Formula	Symmetry	Case	lab value	Theory	Atomic volume [Å3/atom]
Cr3Ge5O16	Imm2, No. 44	-	-	r2SCAN+U	9.4
MgPrSb2Te6	R3, No. 146	-	-	r2SCAN+rVV10	34.7
NiLiF3	P1, No. 1	-	-	r2SCAN+rVV10	9.9
Ac4N2S3	C2/m, No. 12	-	-	DFT (r2SCAN)	28.2
Sn2P2SeS5	Pc, No. 7	-	-	DFT (r2SCAN)	25.2
NaB2F7	P1, No. 1	-	-	DFT (r2SCAN)	13.9
AlBeRh2	P21, No. 4	-	-	DFT (r2SCAN)	12.5
ThTl2Cl6	Fm-3m, No. 225	-	-	DFT (r2SCAN)	31.6
LiF	P63/mmc, No. 194	-	LiF (Fm-3m): volume = 8.17 Å³/atom (diffraction)	DFT (r2SCAN)	9.3
CoMg2H7	Fm-3m, No. 225	spin-restricted	-	DFT (r2SCAN)	6.5
AgCs2I	R-3m, No. 166	-	-	hybrid DFT (HSE06)	60.0
Zn4MgCaN4	P-3m1, No. 164	-	-	hybrid DFT (HSE06)	11.6